Computed values

CrB4 [Pnnm] by a learned potential, Reuss's bound at 300 K, on a structure that the potential relaxed and DFT didn't => Reuss bulk modulus at 300 K from a machine-learning interatomic potential 255.6 GPa; vs lab value: bulk modulus 230 GPa (powder, high-pressure X-ray diffraction)